Computed values

barium strontium hafnium oxide (BaSrHf2O6) [P4/mmm]; r²SCAN+rVV10; theoretical bandgap: 4.18 eV
MgCdSeTe [Pmm2]; LDA; theoretical bandgap: 1.27 eV
M'-YTaO4 [P2/c]; mBJ; theoretical bandgap: 5.25 eV; vs observed: band gap = 5.1 eV (powder, absorption edge and luminescence excitation)
sodium lithium niobium oxide (NaLiNb2O6) [R3], strained +0.75% in shear between [0001] and [11-20]; PBE0; theoretical bandgap: 5.31 eV